DFT results

BLYP run on hexagonal Ir₇Ge₃Si (P6̄m2) finished: density of states within about 0.4 eV of the Fermi energy = 0.552 states/eV per atom
PBEsol run on orthorhombic CrIr₃Ru₂ (Amm2) finished: calculated VBM–CBM gap = 0.00 eV
HSE06 run on orthorhombic HfPtO₄ (Cmmm) finished: calculated VBM–CBM gap = 2.22 eV
EAM (force field) run on α-Fe, under biaxial strain of +2% in the (110) plane finished: average volume per atom = 11.9 Å^3/atom [expt.: unstrained Fe (Im-3m): volume 11.84 Å³/atom (diffraction)]
r2SCAN+D3(BJ) run on triclinic C₄H₁₀N₄O₂ (P1̄), at p = 1 GPa finished: average volume per atom = 7.6 Å^3/atom [expt.: C4H10N4O2 (P-1) at ambient pressure: volume 8.77 Å³/atom (295 K, diffraction)]
HSE06+D3 run on beta-oxygen (O), under biaxial strain of -2% in the (0001) plane finished: crystal density = 1.440 g/cm³, strain perpendicular to the (0001) plane = 0.802 % [expt.: unstrained O2 (β, R-3m): density 1.495 g/cm³ (crystallographic)]
PBEsol run on Zr3Ga4 (Immm), -0.5% biaxial strain in the (001) plane finished: calculated VBM–CBM gap = 0.00 eV
PBEsol run on Co2HfSi2 (I4/mmm) finished: formation energy from the elements = -0.84 eV/atom